Ca2Au2Pb (P4/mbm): theory against experiment

Lattice constant a. Calculations give 8.021 Å with DFT-r2SCAN, 7.925 Å with DFT-PBEsol and 7.833 Å with DFT (LDA). In the lab it is 8.038 Å (293 K, diffraction).

Volume. Calculations give 24.13 Å³/atom with PET-OMAD-S (machine-learned potential), 24.9 Å³/atom with DFT-r2SCAN, 25.39 Å³/atom with PET-MAD-S 1.6 (machine-learned potential), 25.67 Å³/atom with DFT-PBE, 23.33 Å³/atom with DFT (LDA), 25.68 Å³/atom with MACE-MPA-0 (machine-learned potential) and 24.28 Å³/atom with DFT-PBEsol. Experiment gives 24.72 Å³/atom (293 K, diffraction).

Lattice constant c. Calculations give 3.858 Å with DFT-PBEsol, 3.8 Å with DFT (LDA) and 3.894 Å with DFT-r2SCAN. Measurements give 3.825 Å (293 K, diffraction).